Computed values

Sc4As3Te in Cmmm
functional: PBEsol
theoretical band gap E_g: 0.00 eV

O9P3Sb in Cc
functional: HSE06
theoretical band gap E_g: 6.05 eV

ZrGe2O6 in Pbcn
functional: HSE06
theoretical band gap E_g: 4.87 eV

ZrCuSiAs-type AsLaOZn
functional: HSE06
theoretical band gap E_g: 1.29 eV
expt.: band gap = 1.5 eV (tetragonal ZrCuSiAs-type, quoted from earlier work)